First-principles data

| Formula | Symmetry | Case | Theory | Remark | Highest-frequency Γ mode without LO–TO splitting [1/cm] | measured |
|---|---|---|---|---|---|---|
| GaIn3As4 | P-3m1 | - | PBEsol | without LO-TO splitting | 147 | - |
| orthorhombic Hg4MgSeTe4 | Imm2 | - | PBEsol | without LO-TO splitting | 261 | - |
| monoclinic PbTl2HgBr4 | C2/m | (010) biaxial strain, ε = -0.75% | r2SCAN | without LO-TO splitting | 128 | - |
| CoSn2 | I4/mcm | - | r2SCAN | without LO-TO splitting | 226 | - |
| monoclinic Sn3Al7 | C2/m | - | r2SCAN | without LO-TO splitting | 248 | - |
| hexagonal TlYSSe | P-6m2 | - | r2SCAN | without LO-TO splitting | 286 | - |
| Au3ZnAl2 | P4/mmm | - | HSE06 | without LO-TO splitting | 264 | - |
| NbMoSi4 | C2/m | at 4.5 GPa | SevenNet-l3i5 (machine-learned potential) | without LO-TO splitting | 469 | - |
| rhombohedral AgSr2O2Cl | R-3m | - | PBEsol | without LO-TO splitting | 548 | - |
| Ga3AlPAs3 | Amm2 | +1.5% biaxial strain in the (001) plane | PET-OMAD-S+D3(BJ) (machine-learned potential) | without LO-TO splitting | 372 | - |
| tetragonal Cd3Ir2Fe | P4/mmm | keeping the FeIr2Al3 lattice | MACE-MPA-0 (machine-learned potential) | without LO-TO splitting | 341 | - |
| MoRh3Ga2 | P4/mmm | - | PBEsol | without LO-TO splitting | 242 | - |
| trigonal TiCs2F6 | P-3m1 | keeping the Cs2HfF6 lattice | r2SCAN | doubtful: two programs disagree under PBEsol; without LO-TO splitting | 581 | - |
| MoSSe | Cm | +1.5% biaxial strain in the (100) plane | r2SCAN+D3(BJ) | without LO-TO splitting | 433 | MoSSe (Janus 2H-type monolayer, P3m1): highest zone-centre phonon = 441 cm⁻¹ (monolayer, 298 K, Raman) |
| rutile SnO2 | P42/mnm | (100) in-plane biaxial strain of +1.5%, no out-of-plane cell relaxation | PBEsol+D3(BJ)-ATM+SOC | without LO-TO splitting | 712 | unstrained SnO2 (rutile, P42/mnm): highest zone-centre phonon = 779.5 cm⁻¹ (powder, 80 K, Raman spectroscopy) |
| wurtz-kesterite ZnCu2SiS4 | - | (001) biaxial strain, ε = +1.5% | r2SCAN | without LO-TO splitting | 497 | - |
| orthorhombic Sn2InPtBa | Imm2 | (001) biaxial strain, ε = +0.8% | PBEsol | without LO-TO splitting | 178 | - |
| rhombohedral Cd5SSeTe3 | R3m | keeping the Hg5SSeTe3 lattice | PET-MAD-S 1.6 (machine-learned potential) | without LO-TO splitting | 259 | - |
| orthorhombic RuTaN2 | Pmma | - | PBEsol | without LO-TO splitting | 613 | - |
| monoclinic SnHf2SSe5 | Cm | +3% axial strain along [010] at fixed cross-section | vdW-DF2 | without LO-TO splitting | 279 | - |
| trigonal Sc2S | P-3m1 | uniaxial strain ε = +2.4% along [1-100] | HSE06 | without LO-TO splitting | 335 | - |
| orthorhombic Cu4TiMg | Cmmm | - | HSE06 | without LO-TO splitting | 304 | - |
| orthorhombic La2MgBaO5 | Immm | - | r2SCAN+D3(BJ)-ATM | without LO-TO splitting | 708 | - |
| orthorhombic ZnBaO2 | Cmcm | (010) in-plane biaxial strain of +2%, no out-of-plane cell relaxation | r2SCAN | without LO-TO splitting | 616 | - |
| triclinic CdAuCuGeS3Te | P1 | pressure: 1 GPa | MACE-MPA-0 (machine-learned potential) | without LO-TO splitting | 310 | - |
| tetragonal GaAgTe2 | I-42d | uniaxial strain ε = -1.5% along [110] | MACE-MPA-0 (machine-learned potential) | without LO-TO splitting | 184 | - |
| GaAlNP | P-4m2 | - | r2SCAN | without LO-TO splitting | 608 | - |
| rhombohedral YCd2SbO6 | R3 | keeping the Cd2YBiO6 lattice | PBEsol | without LO-TO splitting | 637 | - |
| rhombohedral ScRbSe2 | R-3m | - | PET-OMAD-S (machine-learned potential) | without LO-TO splitting | 270 | - |
| tetragonal Hf3CO2 | I4/mmm | - | SevenNet-l3i5 (machine-learned potential) | without LO-TO splitting | 671 | - |
| monoclinic BiSbTe2S | P2/m | - | PET-MAD-S 1.6+D3(BJ) (machine-learned potential) | without LO-TO splitting | 212 | - |
| monoclinic In2MgCl4 | C2/m | - | LDA | without LO-TO splitting | 321 | - |